With r²SCAN, we obtain for cotunnite HfO2 (space group Pnma) (ε_[010] = -1%, uniaxial) a longest Hf–neighbour distance in the first coordination sphere of 2.525 Å and a mean transverse normal strain of 0.249 %. Calculations on tetragonal In4GeSb2Se (space group I-42m) with PET-MAD-S 1.6 (machine-learned potential) yield a polycrystalline shear modulus in the Voigt-Reuss-Hill approximation of 19.01 GPa, an E_VRH of 50.07 GPa, a C11 of 60.26 GPa, a C12 of 37.22 GPa, a C13 of 37.66 GPa and a C33 of 64.81 GPa. With PET-MAD-S 1.6 (machine-learned potential), we obtain for In6P3AsSb2 (space group P3m1) a volume of 29.0 Å^3/atom. With r²SCAN, we obtain for tetragonal ZrGe5P8 (space group I-4) a volume of 19.7 Å^3/atom. Calculations on monoclinic Ni2Ag2Cu3Al3 (space group Cm) (at p = 9 GPa) with PBEsol yield a mean density of states in a window of roughly ±0.2 eV centred on EF of 0.371 states/eV per atom. Calculations on monoclinic MnFe2Co3 (space group C2/m) with HISS yield a mean density of states in a window of roughly ±0.2 eV centred on EF of 0.253 states/eV per atom, a DOS spin polarization near EF of -31.09 % and a maximum spin magnetic moment on a single atom of 3.650 Bohr magnetons. With MACE-MPA-0 (machine-learned potential), we obtain for Pt7Ge3Si (space group P-6m2) a volume of 16.3 Å^3/atom. With PBEsol, we obtain for orthorhombic Co5Ni (space group Cmmm) a polycrystalline P-wave velocity of 6.484 km/s, a shear sound speed (polycrystalline) of 3.508 km/s and a θD from the mean sound velocity of 534.0 K. Calculations on monoclinic ordered Rb2Te0.5S0.5Se2 (space group Cm) (+2.4% equibiaxial strain in (100)) with MACE-MPA-0 (machine-learned potential) yield a volume of 38.0 Å^3/atom. With WC, we obtain for trigonal Ni2PtAl3 (space group P3m1) a mean density of states in a window of roughly ±0.2 eV centred on EF of 0.498 states/eV per atom. With r²SCAN, we obtain for cubic GdSn3 (space group Pm-3m) (remark: not the ground state) a mean density of states in a window of roughly ±0.2 eV centred on EF of 0.567 states/eV per atom, a Fermi velocity averaged over the Fermi surface of 7.125 10⁵ m/s, a polycrystalline shear modulus in the Voigt-Reuss-Hill approximation of 16.86 GPa, an E_VRH of 46.42 GPa, a C11 of 72.53 GPa and a C12 of 57.95 GPa. With PBEsol, we obtain for Na2TiF6 (space group P-31m) a total (electronic + ionic) dielectric constant of 6.5. Calculations on trigonal Na2CdSTe (space group P3m1) with B3PW91 yield a calculated band gap of 2.51 eV. Calculations on rhombohedral Pt4Ni3 (space group R3) (FM) with r²SCAN yield a net magnetic moment μ of 0.59 μB/atom. Calculations on ε-In2S3 (ε_[11-20] = +1%, uniaxial) with HSE06 yield a mean transverse normal strain of -0.352 %. Calculations on tetragonal Hg2SiS4 (space group I-42m) with SG4 yield a calculated direct gap Eg,dir of 1.413 eV. Calculations on BaIn2O4 (space group P21/m) (+1.6% biaxial strain in the (100) plane, other dimensions held) with PBEsol yield a calculated direct gap Eg,dir of 2.118 eV. In experiments on unstrained BaIn2O4 (monoclinic, P21/c), the band gap is 2.8 eV (powder, diffuse reflectance). Calculations on RhGa2Al6 (space group P-62m) with r²SCAN yield a volume of 16.2 Å^3/atom. Calculations on Ca2YS3 (space group P-3m1) with r2SCAN+D3(BJ)-ATM yield a heat of formation of -2.49 eV per atom. Calculations on monoclinic BeCuGaSe3 (space group Cc) (-0.5% equibiaxial strain in (001)) with HSE06 yield a calculated band gap of 2.21 eV. Calculations on hexagonal W2MoSe6 (space group P-6m2) with LDA yield a hole effective mass (harmonic mean over directions) of 1.024 m₀. Calculations on Ru3RhNiAl5 (space group P4mm) with PBEsol yield a volume of 12.9 Å^3/atom. Calculations on TaVP2O10 (space group P4mm) (at 2 GPa) with r²SCAN yield a photon energy at which the absorption coefficient reaches 10 μm⁻¹ of 2.462 eV, a R(589 nm) of 18.43 %, a refractive index at 589 nm of 2.499, an optical extinction coefficient at a wavelength of 589 nm of 0.106, a refractive index at 193 nm of 1.901 and an optical extinction coefficient at a wavelength of 193 nm of 1.169. With HSE03, we obtain for hexagonal Ir2B3 (space group P63/mmc) a min. optical phonon freq. at Γ (imag. as negative) of 77.76 1/cm.